First-principles data

Ti3C2Sn MAX phase (P63/mmc, #194) by r2SCAN meta-GGA => ΔHf -0.94 eV/atom
LaCuC2 (Amm2) by BEEF-vdW (remark: doubtful: it includes the strain energy of another functional's geometry) => ΔHf -0.02 eV/atom
CoAsS4 (C2/m, #12) by HSE06 hybrid DFT (remark: doubtful: it includes the strain energy of another functional's geometry) => ΔHf -0.23 eV/atom
Ba2ScTaO6 (P4/mmm) by vdW-DF-cx (remark: doubtful: it includes the strain energy of another functional's geometry) => ΔHf -3.54 eV/atom
InGaBi2 (I-42d) by vdW-DF-cx (remark: doubtful: it includes the strain energy of another functional's geometry) => ΔHf 0.09 eV/atom
RbBaSrO6Cl (R3m, #160) by r2SCAN meta-GGA => ΔHf -1.20 eV/atom
CsNaHgF6 (P312, #149) by DFT (PBEsol) => ΔHf -1.76 eV/atom
MgSbAs (I212121, #24) by SevenNet-0 (machine-learned potential) => ΔHf -0.22 eV/atom
LiH2N (P-421m) by r2SCAN+rVV10 (remark: doubtful: it includes the strain energy of another functional's geometry) => ΔHf -0.60 eV/atom [experimental value: LiH2N (I-4): formation enthalpy = -179.5 kJ/mol (powder, 298.15 K, National Bureau of Standards selected thermochemical value)]
V2Ru (P-3m1, #164) by DFT-LDA => ΔHf -0.30 eV/atom
ordered In0.4Ga0.6As0.2Sb0.8 (R3m, #160) by AM05 (remark: doubtful: it includes the strain energy of another functional's geometry) => ΔHf -0.13 eV/atom
NbIrPb (F-43m, #216) by RPA@r2SCAN => ΔHf -0.23 eV/atom